{"compound": "L10 NiPd", "space_group": "P4/mmm", "method": "PET-OMat-S (machine-learned potential)", "bulk modulus K [GPa]": 175}
{"compound": "tetragonal Cs₂FI", "space_group": "P4/mbm", "method": "PET-MAD-S 1.6 (machine-learned potential)", "volume [Å³ per atom]": 41}
{"compound": "orthorhombic SnAg₃(100) surface", "system": "slab thickness = 11.9 Å", "method": "DFT (r2SCAN)", "vacuum work function [eV]": 4.5}
{"compound": "β-GaAlO₃", "method": "GLLB-SC", "calculated band gap Eg [eV]": 6.1, "experiment": "GaAlO3 (alloy, R-3c): band gap 6.45 eV (film, XPS energy-loss onset)"}